Simulation summary

Compound  Space group  Case  experimental value  Theory  Volume [Å³ per atom]
La2Au4AgPb  R-3m  -  -  GGA-PBE  24.0
Al4SbP3  P-43m  -  -  GGA-PBEsol  22.5
PbZrO2Se  P4/mmm, #123  under an applied pressure of 5 GPa  -  GGA-PBEsol  17.8
simple cubic silicon  -  -  Si (Fd-3m): volume = 20.02 Å³/atom (diffraction)  GGA-PBEsol  15.8
LaRu3Si2  P6/mmm, #191  -  LaRu3Si2 (P63/m): volume = 16.55 Å³/atom (diffraction)  GGA-PBEsol  16.3
ZrWSn2Se4S4  C2/m, #12  under biaxial strain of -0.75% in the (100) plane  -  r²SCAN  25.1
Cs2AuSbBr6  P4/mmm  -  -  PET-MAD-S 1.6 (machine-learned potential)  36.3
PtSi5C5Sn  P3m1, #156  -  -  SevenNet-l3i5 (machine-learned potential)  12.6
ordered InP0.625As0.375  Pm, #6  [100] axis strained uniaxially by +0.8%  -  PET-OMAD-S (machine-learned potential)  26.5
NbAlC2  P4/mmm, #123  -  -  PET-OMat-S (machine-learned potential)  10.8
CrGeTe2  Pnnm, #58  under biaxial strain of +0.8% in the (001) plane  -  GGA-PBE  25.7
Cs2LiAgCl4  P4mm, #99  -  -  PET-OMat-S (machine-learned potential)  31.4
Y2AlSi2  Immm  +4.5% uniaxial strain along [010]  unstrained Y2AlSi2 (Immm): volume = 20.17 Å³/atom (diffraction)  PET-OMAD-S (machine-learned potential)  20.3
Zr2GeSiO8  P3  -0.75% uniaxial strain along [11-20]  -  GGA-PBEsol  23.9
Al3In  Pm-3m  +0.75% biaxial strain in the (111) plane  -  GGA-PBE  19.3
CdCl2 (cadmium chloride)  R-3m, #166  under biaxial strain of +1% in the (0001) plane  unstrained CdCl2 (R-3m): volume = 24.94 Å³/atom (diffraction)  r2SCAN+D3(BJ)-ATM  25.3
TaWMoN3  R3, #146  under biaxial strain of +1.5% in the (0001) plane  -  optB88-vdW  10.7
Cd3AlGaSnO8  Cm, #8  under biaxial strain of +1% in the (010) plane  -  PET-OMAD-S+D3(BJ) (machine-learned potential)  12.4
cubic strontium titanate  Pm-3m, #221  under an applied pressure of 4.5 GPa  SrTiO3 (Pm-3m) at ambient pressure: volume = 11.91 Å³/atom (diffraction)  GGA-PBEsol  11.5
ordered Mg0.25Hg0.75O  P3m1, #156  -  -  MACE-MPA-0 (machine-learned potential)  16.8
InGa4N5  R3m  -  -  GGA-PBE  12.6
GaB2PAs2  P3m1, #156  -  -  GGA-PBEsol  15.6
Ga2AlSb3  I-4m2, #119  -  -  GGA-PBE  30.0
InGaAl2N4  P3m1, #156  under biaxial strain of +1% in the (0001) plane  -  PET-OMat-S+D3(BJ) (machine-learned potential)  12.1
Sn4Ge3Si5  Cm, #8  under biaxial strain of +2% in the (100) plane  -  GFN1-xTB (tight binding)  27.3
K5LiF6  P-3m1  -  -  GGA-PBE  17.9
B3NAs2  Imm2, #44  -  -  PET-MAD-S 1.6 (machine-learned potential)  10.8
ordered Ga0.8Al0.2N  I-4m2, #119  under biaxial strain of +1.5% in the (100) plane  -  GFN1-xTB (tight binding)  13.1
Ca4PdO6  R-3c, #167  -  -  GGA-PBE  13.0
HfCo6Ge3Si3  P-6m2, #187  under an applied pressure of 6 GPa  -  GGA-PBEsol  11.9
Cu2TlSe2O10  C2/m, #12  under biaxial strain of -3% in the (001) plane  -  LDA  13.0
ordered W0.5Mo0.5Si2  P2, #3  under biaxial strain of -0.8% in the (001) plane  -  GGA-PBEsol  13.2